DFT results

rhombohedral AlF3, temperature: 300
functional: r2SCAN
lattice thermal conductivity along the most conductive direction at 300 K (BTE, r2SCAN): 25.70 W/m-K
lattice thermal conductivity along the least conductive direction at 300 K (r2SCAN): 18.27 W/m-K
κL,max/κL,min (r2SCAN, 300 K): 1.4
isotopically pure average lattice thermal conductivity at 300 K (r2SCAN, BTE): 20.75 W/m-K
mean phonon Γ/ω (r2SCAN, 300 K): 1.0 %
fraction of the phonon thermal conductivity carried by interband tunneling at 300 K (r2SCAN BTE): 3 %

tetragonal Ba3Zr2O7 [#139]
functional: r2SCAN
magnetization M: 0.00 Bohr magnetons per atom

tetragonal SrZnAsF [#129]
functional: r2SCAN+rVV10
ρ: 5.44 g/cc
energy relative to the most stable decomposition products: -25 meV/atom
cohesive energy (E_coh): 4.03 eV atom⁻¹

tetragonal ordered Cs0.5Li0.5Br0.5Cl0.5 [#129]
functional: PBEsol, at 300 K with vibrations
V(300 K) from PBEsol including phonons: 31.03 A^3/atom

monoclinic RbB2F7 [#8]
functional: r2SCAN
electronic contribution to the dielectric constant: 1.68
frequency of the lowest-lying optic mode at the zone centre: -27 cm⁻¹
highest zone-centre vibrational frequency including the LO shift: 1314 cm⁻¹

Al2VO4(PO4) [P1]
functional: PBEsol, of the electrons alone, at long wavelengths
refraction index: 1.629
refractive index anisotropy (Δn): 0.060

monoclinic AsTeCl [#12]
functional: rev-vdW-DF2
V/N: 26.8 A^3/atom

perovskite NaSbO3 [Pnma]
functional: HSE06
calculated smallest direct band-gap energy Eg,dir: 3.03 eV
experiment: NaSbO3 (ilmenite, R-3): band gap 3.6 eV

triclinic Na2(BF4)(BH4) [#1]
functional: HSE06
calculated smallest direct band-gap energy Eg,dir: 7.99 eV

TcRuSi2 [Fm-3m]
functional: PBE
E_f: -0.53 eV atom⁻¹

MoP2 [P-6m2]
functional: PBEsol, Reuss's bound at 300 K
PBEsol-calculated K_Reuss at 300 K: 137.7 GPa
experiment: MoP2 (Cmc21): bulk modulus 238 GPa (equation-of-state fit to compression data)

KInI2 [P4/mmm]
functional: rev-vdW-DF2
ρ: 4.53 g/cc

triclinic SiP2OF2 [#1], gap: HSE06, wavelength: 589, thickness: 500
functional: r2SCAN+rVV10 with independent particles and HSE06's gap, where absorption reaches 1 per μm
optical absorption edge taken at α = 1 μm⁻¹: 1.54 eV

hexagonal LiNb3O8 [#189]
functional: HSE06
remark: without LO-TO splitting
maximum zone-center phonon frequency (no LO-TO splitting): 849 cm⁻¹

tetragonal Pd2AgCd [#139]
functional: r2SCAN
logarithmic average phonon frequency ω_log in r2SCAN: 11.5 meV
λ × mean-squared phonon energy: 19 meV²

cubic LiMg2Ag [#225]
functional: r2SCAN
ρ: 3.70 g/cc
energy relative to the most stable decomposition products: -21 meV/atom
cohesive energy (E_coh): 2.16 eV atom⁻¹
DOS(EF): 0.32 per eV per atom

tetragonal Zr3Zn [#139]
functional: r2SCAN with the coupling to phonons
linear specific heat coefficient at the r2SCAN level: 6.37 mJ/(mol K²)

tetragonal YRu2B2 [#139]
functional: PBEsol
full-QHA αV/3 at 300 K (PBEsol): 5.2 10⁻⁶/K
PBEsol thermal expansion mode cancellation ratio −α_neg/α_pos at 300 K: 14 %

hexagonal Li5Ir2PdPt2 [#187]
functional: r2SCAN+rVV10, from the Fermi surface
mean free-carrier plasma frequency ωpl: 6.71 eV

rhombohedral Na2Cu2S2Br [#166]
functional: r2SCAN+rVV10
magnetization M: 0.00 Bohr magnetons per atom

tetragonal LiCaP [#129]
functional: r2SCAN+rVV10
calculated Kane energy at the minimum direct band gap: 4.40 eV

tetragonal Cs3NbF8 [#121]
functional: r2SCAN
E_f: -3.29 eV atom⁻¹

RbNaMg2F6 [R3], element: Na
functional: r2SCAN, harmonic
lowest optical phonon frequency ω_opt(Γ) in r2SCAN (< 0 if imaginary): 60 cm⁻¹
ω_max(Γ) (r2SCAN, no LO-TO splitting): 496 cm⁻¹
ω_min at cell-doubling q-points (r2SCAN, negative if imaginary): 61 cm⁻¹
phonon ω_min (r2SCAN, negative if imaginary, else 0): 0 cm⁻¹
ω_max (r2SCAN): 556 cm⁻¹
first moment of the normalized r2SCAN phonon density of states: 256 cm⁻¹

hexagonal LaPdPb [#189]
functional: phonons alone in r2SCAN, at 300 K
electron mean free path λ at 300 K (r2SCAN): 9.1 nm

monoclinic SbPO4 [#11]
functional: r2SCAN with independent particles and G0W0's gap, at long wavelengths
IPA birefringence Δn(0) in the static limit: 0.094
zero-frequency IPA refractive index n(0): 1.76

orthorhombic NbBeH [#63]
functional: r2SCAN
plasma energy ħω_p (r2SCAN): 3.19 eV
phonon contribution to the resistivity at 77 K (Ziman formula, r2SCAN meta-GGA): 1.44 micro-ohm cm
phonon-limited TCR at 300 K: 0.431 % per K
r2SCAN Drude scattering time τ at 300 K: 32.4 fs
r2SCAN electrical resistivity anisotropy ratio (max/min): 1.92
phonon-limited resistivity at 300 K along the most conductive direction (r2SCAN): 10.79 micro-ohm cm

La2ThBe3Si3 [P63/mcm]
functional: PBEsol
ρ: 5.94 g/cc
DOS(EF): 0.61 per eV per atom

monoclinic SrHgS2 [#12]
functional: PBEsol
V/N: 29.3 A^3/atom

Hf2GeWN6 [R3]
functional: r2SCAN
magnetization M: 0.00 Bohr magnetons per atom

monoclinic NbOBr2 [#5]
functional: r2SCAN+rVV10
conduction-band density of states effective mass: 1.708 m₀
m*e along the lightest axis: 0.478 m₀
maximum directional electron effective mass: 11.424 m₀
energy separation to the next conduction band at the CBM: 0.62 eV
DOS effective mass md* for holes: 14.472 m₀
minimum eigenvalue of the hole effective-mass tensor: 4.925 m₀

AsTeI [P3m1]
functional: r2SCAN+D4
average electron effective mass: 0.58 m₀

Na3Li3Al2F12 [Ia-3d]
functional: HSE06
calculated energy gap: 9.72 eV